DFT results

Task: estimate the PBEsol result for Co5PdAl6 in Cmmm, no. 65.
Answer: reflectance at 589 nm 46.86 %, refractive index at 589 nm 2.495, extinction coefficient at 589 nm 2.562, refractive index at 193 nm 2.159 and extinction coefficient at 193 nm 2.361

Task: estimate the r2SCAN result for Ga3Al4As6Sb in Imm2, no. 44.
Answer: mean electron effective mass 0.12 electron masses

Task: estimate the vdW-DF-C09 result for triclinic CuWO4 in P-1, no. 2 (+2% uniaxial deformation along [001]).
Answer: calculated band gap 0.0 eV
Experimentally, unstrained CuWO4 (triclinic, wolframite-related, P-1) has a band gap of 2.3 eV (300 K, optical absorption).

Task: estimate the r2SCAN result for Mg4Zn4S7Se in P3m1, no. 156 (-3% (10-10) biaxial strain).
Answer: calculated band gap 2.6 eV

Q: What does BLYP give for RbNaCdTe2 in Cm, no. 8 (remark: doubtful)?
A: The hole mass (harmonic mean over directions) is 0.570 m_e.

Q: What does HSE06 give for Hf4Ru5Zn in P4/mmm, no. 123?
A: The volume is 16 Å³ per atom.

Q: What does SevenNet-0 (machine-learned potential) give for VGaF3 in Pm-3m, no. 221 (-1% (001) biaxial strain)?
A: The energy relative to the unstrained cell is 1.002 meV/atom and the mean in-plane stress, positive in tension is -1.080 GPa.

Q: What does PBEsol give for TaNbO5 in Cm, no. 8 (+3% shear, axes [001] and [010])?
A: The energy relative to the unstrained cell is 0.984 meV/atom and the shear stress is 0.589 GPa.

Task: estimate the r2SCAN+D3(BJ) result for AsN9 in R-3, no. 148 (lattice parameters set to SbN9 values).
Answer: hole mass (harmonic mean over directions) 2.573 m_e

Q: What does SevenNet-l3i5+D3(BJ) (machine-learned potential) give for ScBi3Sb2Te9 in P3m1, no. 156 (+0.5% uniaxial deformation along [11-20])?
A: The volume is 32 Å³ per atom.

Q: What does r2SCAN give for CaTiP2O8 in C2/m, no. 12 (remark: doubtful)?
A: The mean electron effective mass is 2.57 electron masses.

Task: estimate the MACE-MPA-0 (machine-learned potential) result for La4PTe2S in P2/m, no. 10.
Answer: lowest optical phonon at the zone centre (negative if imaginary) 62.48 cm⁻¹

Q: What does r2SCAN give for Ag8In in I4/mmm?
A: The volume is 18 Å³ per atom.

Task: estimate the PBEsol result for UFe2Si2 in I4/mmm, no. 139 (+2.25% (001) biaxial strain).
Answer: density of states within about 0.2 eV of the Fermi level 0.958 states/eV per atom, spin polarisation near the Fermi level 17.47 %, largest spin moment on one atom 0.851 μB, energy relative to the unstrained cell 17.23 meV/atom and mean in-plane stress, positive in tension 8.305 GPa

Q: What does r2SCAN give for WAs2 in C2/m (+2.4% biaxial strain in the (100) plane)?
A: The longest distance from As to its first shell of neighbours is 2.973 Å and the strain normal to the (100) plane is -1.524 %.

Q: What does r2SCAN give for Ag2CuInS4 in I-42m (+0.8% biaxial strain in the (001) plane)?
A: The volume is 22 Å³ per atom.

Q: What does revTPSS give for Sn2SiSSe5 in P3m1, no. 156 (lattice parameters set to Sn2GeSSe5 values)?
A: The calculated smallest direct gap is 0.740 eV.

Q: What does r2SCAN give for Mn3Pt5 in P2/m, no. 10?
A: The volume is 15 Å³ per atom.

Task: estimate the HSE06 result for 2H-BaNiO3 in P63/mmc (-1% biaxial strain in the (0001) plane).
Answer: calculated smallest direct gap 3.278 eV, energy relative to the unstrained cell 2.129 meV/atom and mean in-plane stress, positive in tension -2.354 GPa

Q: What does AM05 give for Ta4CoRh in F-43m (remark: not the ground state; doubtful)?
A: The density of states within about 0.2 eV of the Fermi level is 0.616 states/eV per atom.

Task: estimate the BEEF-vdW result for Sr2OPo in P4/nmm, no. 129.
Answer: mean electron effective mass 0.24 electron masses

Q: What does PET-MAD-S 1.6 (machine-learned potential) give for ZnTiH6 in Fm-3m, no. 225?
A: The volume is 11 Å³ per atom.

Task: estimate the SCAN result for Pb7Se3Te4 in R-3m, no. 166 (+1.6% uniaxial deformation along [0001]).
Answer: volume 32 Å³ per atom

Q: What does rev-vdW-DF2 give for CaSe in R-3m, no. 166?
A: The mean electron effective mass is 0.33 electron masses.